Simulation summary

compound; symmetry; functional; calculated energy band gap [eV]; expt.
defect chalcopyrite magnesium gallium selenide; -; HSE; 2.91; band gap 2.96 eV (defect chalcopyrite-like, tetragonal, powder, 300 K, UV-Vis-NIR diffuse reflectance)
In4Sb3P; P-43m; r²SCAN+rVV10; 0.10; -
Sr2CoN2; I4/mmm; r²SCAN; 0.70; -
Ag3Hg2In3Te8; P-4; HSE; 0.69; -